Q: What does HSE06@PBE give for MgZnHf2O6 (space group R3, #146) (-2.4% biaxial strain in the (0001) plane)?
A: The theoretical VBM–CBM gap is 6.66 eV.

Task: estimate the PBE result for a sheet of ZrPtSe4.
Answer: ionization potential (IP) 5.17 eV

Q: What does PBE+D3(BJ) give for WCrS2Se2 (space group P3m1, #156) (-2% biaxial strain in the (0001) plane)?
A: The atomic volume is 17.2 Å^3/atom.

Q: What does PET-MAD-S 1.6 (machine-learned potential) give for Ti3PtSi4 (space group P21/m) (+1.2% uniaxial strain along [100])?
A: The strain-induced change in total energy is 0.747 meV per atom and the uniaxial stress (tension positive) is 1.371 GPa.

Task: estimate the PET-OMat-S (machine-learned potential) result for MoVC (space group P3m1, #156).
Answer: formation enthalpy -0.35 eV per atom

Q: What does PBE give for CdGa5P4 (space group R3m, #160)?
A: The formation enthalpy is -0.29 eV per atom.

Q: What does PBE give for ScFe5 (space group P6/mmm, #191) (at 4 GPa)?
A: The density of states within about 0.2 eV of the Fermi energy is 0.901 states/eV per atom, the spin polarization around the Fermi energy is 10.38 % and the maximum atom-resolved spin moment is 1.946 Bohr magnetons.

Q: What does PBE give for La2RuAlO6 (space group P4/mmm, #123)?
A: The net magnetic moment μ is 0.07 μ_B/atom.

Task: estimate the PBEsol result for ScBi2FeO6 (space group R3, #146) (+2.25% biaxial strain in the (0001) plane, other dimensions held) (remark: not the ground state).
Answer: net magnetic moment μ 0.50 μ_B/atom

Q: What does PBEsol give for PbSnO2S (space group P4/mmm, #123)?
A: The atomic volume is 17.3 Å^3/atom.

Task: estimate the MACE-MPA-0+D3(BJ) (machine-learned potential) result for CdZn5S4Se2 (space group P3m1, #156) (-0.8% uniaxial strain along [1-100]).
Answer: atomic volume 21.4 Å^3/atom

Q: What does PET-MAD-S 1.6 (machine-learned potential) give for Zn2Hg3SeTe4 (space group Imm2)?
A: The atomic volume is 31.4 Å^3/atom.

Task: estimate the PBE result for RuIrNiSi6 (space group I4mm, #107).
Answer: atomic volume 14.7 Å^3/atom

Task: estimate the LDA result for VW2CN2 (space group Amm2, #38).
Answer: atomic volume 9.5 Å^3/atom

Q: What does PBE+U give for Bi4Mn3FeO12 (space group R3)?
A: The atomic volume is 12.9 Å^3/atom.

Task: estimate the PBE result for BaPtGe (space group P213, #198) (remark: doubtful: it includes the strain energy of another functional's geometry).
Answer: formation enthalpy -0.88 eV per atom

Task: estimate the GW (G₀W₀@PBE) result for wurtzite InP (space group P63mc, #186) (-3% biaxial strain in the (11-20) plane).
Answer: theoretical VBM–CBM gap 1.40 eV
In the lab, InP (P63mc) shows a band gap of 1.42 eV (nanostructure, 300 K, photoluminescence).

Q: What does WC give for chalcopyrite ZnSiAs2 (space group I-42d)?
A: The atomic volume is 21.6 Å^3/atom.

Task: estimate the PET-MAD-S 1.6 (machine-learned potential) result for ZrS2 (space group Pca21, #29).
Answer: total-energy difference E − E_P21/c 47.29 meV per atom

Task: estimate the r2SCAN result for LiCo2P2O8 (space group C2).
Answer: net magnetic moment μ 0.00 μ_B/atom

Task: estimate the LDA result for LiRh (space group P-6m2, #187) (-2% biaxial strain in the (0001) plane).
Answer: atomic volume 12.2 Å^3/atom

Task: estimate the PBE result for ordered Al0.75Ga0.25Sb (space group P-43m, #215) (+1% biaxial strain in the (001) plane).
Answer: atomic volume 30.7 Å^3/atom

Q: What does HSE06 give for ordered PbS0.5Se0.5 (space group R-3m, #166) (+4.5% biaxial strain in the (0001) plane, other dimensions held)?
A: The theoretical VBM–CBM gap is 0.78 eV.
In the lab, unstrained PbS0.5Se0.5 (alloy, Fm-3m) shows a band gap of 0.33 eV (300 K).

Q: What does LDA give for Al3As2Sb (space group P3m1)?
A: The formation enthalpy is -0.33 eV per atom.

Task: estimate the CHGNet 0.3.0 (machine-learned potential) result for CsK3Cl4 (space group Pm-3m) (remark: without LO-TO splitting).
Answer: top zone-centre optical mode 163 cm-1

Task: estimate the LDA result for Ta3CN2 (space group Ima2, #46).
Answer: density of states within about 0.4 eV of the Fermi energy 0.218 states/eV per atom

Task: estimate the PBEsol result for ZrCo2 (space group Fd-3m, #227).
Answer: minimum optical phonon frequency ω_min at the Γ point (imaginary modes negative) 105.7 cm-1

Task: estimate the LDA result for Mn2NiCu (space group R3m, #160).
Answer: density of states within about 0.2 eV of the Fermi energy 1.224 states/eV per atom and Fermi velocity averaged over the Fermi surface 2.461 10⁵ m/s

Task: estimate the PBE result for YAlO3 (space group R32).
Answer: c33 225.0 GPa, c44 68.75 GPa, Hill-averaged Poisson ratio 0.312, longitudinal wave speed cL in a polycrystal 7.586 km/s, transverse sound velocity vt of the polycrystalline aggregate 3.963 km/s and ΘD (elastic) 582.4 K
Measurements on YAlO3 (Pnma) find a longitudinal speed of sound of 8.127 km/s (isotropic value from measured K). Measurements on YAlO3 (perovskite structure, Pnma) find a transverse speed of sound of 4.57 km/s (polycrystal).

Q: What does PBEsol give for VMo3C2 (space group Pc) (+2% biaxial strain in the (001) plane)?
A: The atomic volume is 12.1 Å^3/atom.

Q: What does PBEsol give for rhombohedral BiFeO3 (space group R3c) (+3.6% biaxial strain in the (0001) plane) (remark: doubtful)?
A: The CBM effective mass is 3.22 m0.

Task: estimate the PBEsol result for ZrNi4Zn (space group F-43m, #216) (+0.8% uniaxial strain along [001]).
Answer: atomic volume 12.5 Å^3/atom